crystal & space group & system & theory & remark & work function [eV] & experiment \\
\hline
ZrNi$_{4}$In(110) & F$\bar{4}$3m, No. 216 & terminated by 2 Ni over ZrNi$_{2}$In & r2SCAN & - & 4.25 & - \\
SrAg(001) & Pnma, No. 62 & terminated by a half-occupied layer of SrAg over SrAg, SrAg, SrAg and SrAg & r2SCAN & - & 2.55 & - \\
BaNb$_{4}$O$_{6}$(101) & P4/mmm, No. 123 & terminated by NbO$_{2}$ over BaNb & r2SCAN & - & 2.70 & - \\
inverse perovskite Ca$_{3}$PbO(100) & - & terminated by a half-occupied layer of Ca$_{2}$O over CaPb & r2SCAN & The ionisation energy lies outside the usual range, so it may be wrong & 1.85 & Ca3PbO (Pm-3m): work function = 3.5 eV (single crystal, (001) face, UPS) \\